Ce2NiGa12 (P4/nbm): calculated and measured properties

Volume
- calculated, r2SCAN: 18.57 Å³/atom
- expt.: 18.83 Å³/atom (298 K, diffraction)